Computed values

vdW-DF2 predicts that Si₃H₁₂GaN (space group R3m) (remark: doubtful) has a reciprocal of the direction-averaged inverse hole effective mass of 3.709 mₑ.

r2SCAN+SOC predicts that TaRh₂ (space group Cmmm) (+1.6% (001) biaxial strain) has an average volume per atom of 15.1 Å3/atom.

DFT-r2SCAN predicts that MgBeGe₂P₄ (space group I4̄) has a calculated minimum direct band gap of 1.620 eV.

DFT-PBEsol predicts that Ga₄AlP₂As₃ (space group R3m) has an average volume per atom of 21.7 Å3/atom.

WC predicts that Tl₂ZrCl₄Br₂ (space group C2/m) has a reciprocal of the direction-averaged inverse hole effective mass of 1.590 mₑ.

DFT (LDA) predicts that ordered Ca₀.₅Sr₀.₅F (space group R3̄m) has an average volume per atom of 20.4 Å3/atom.

DFT-PBEsol predicts that NbWRu6Si4 (space group I4/mmm) (-0.5% uniaxial strain along [001]) has a density of states within about 0.4 eV of the Fermi energy of 0.491 states/eV per atom, an E_strain of 0.259 meV atom⁻¹ and a uniaxial tensile stress (negative in compression) of -1.662 GPa.

DFT-PBEsol gives CaZrO3 (space group R-3) (remark: without LO-TO splitting) a highest-frequency Γ mode without LO–TO splitting of 645 cm^-1.

DFT-PBEsol gives Mg₂HgZnS₄ (space group R3m) (remark: without LO-TO splitting) a highest-frequency Γ mode without LO–TO splitting of 381 cm^-1.

DFT-PBEsol predicts that HfMo₂N₂ (space group Immm) (remark: without LO-TO splitting) has a highest-frequency Γ mode without LO–TO splitting of 597 cm^-1.

HISS gives AgZrSe2 (space group P-3m1) a C13 of 55.62 GPa, a C33 of 110.9 GPa, a C44 of 15.63 GPa, a Poisson's ratio ν_H in the Hill approximation of 0.353, a longitudinal wave velocity of the polycrystalline aggregate of 4.000 km s⁻¹ and a speed of sound (shear waves, polycrystal) of 1.906 km s⁻¹.

DFT-r2SCAN gives ordered MgSe₀.₂₅Te₀.₇₅ (space group Pm) a heat of formation of -1.15 eV per atom.

DFT (LDA) predicts that SiBiS₃ (space group P3̄1m) has a lowest ω_opt(Γ) (< 0 if imaginary) of 26.65 cm^-1.

SOGGA gives ZnVO₃ (space group Cmcm) a heat of formation of -1.97 eV per atom.

DFT-PBEsol gives ZrWSn₂Se₆S₂ (space group C2/m) a heat of formation of -0.57 eV per atom.

DFT-HSE06 gives La₂Pd₂O₅ (space group P4₂/m) a calculated band gap of 2.87 eV.

r2SCANh predicts that RbAuSe (space group Cmcm) has an average volume per atom of 32.9 Å3/atom. When it is measured, the volume is 31.76 Å³/atom (diffraction).

MS-PBEl predicts that Mo (space group Im3̄m) has a density of states within about 0.4 eV of the Fermi energy of 0.608 states/eV per atom.

r2SCAN+rVV10 predicts that Ag4TiTe4 (space group I-42m) (-1.5% biaxial strain in the (110) plane) has an average volume per atom of 28.3 Å3/atom.

MACE-MPA-0 (machine-learned potential) gives rock-salt ScSe (-2% (001) biaxial strain) an average volume per atom of 19.6 Å3/atom. Experimentally, unstrained ScSe (Fm-3m) has a volume of 20.09 Å³/atom (diffraction).

DFT-PBEsol gives ordered Sr₀.₅Ca₀.₅Ag (space group Fm3̄m) a heat of formation of -0.24 eV per atom.

DFT-PBEsol gives Rb₄H₂O₂BrCl (space group Pm) a calculated band gap of 3.47 eV.

DFT-PBEsol gives In₂Ga₂BAs₅ (space group I4̄m2) a lowest ω_opt(Γ) (< 0 if imaginary) of 43.21 cm^-1.

DFT-r2SCAN predicts that rock-salt InN (space group Fm3̄m) (+1.5% [110] uniaxial strain) has an average volume per atom of 12.7 Å3/atom. Experiment gives unstrained InN (P63mc) a volume of 15.39 Å³/atom (diffraction).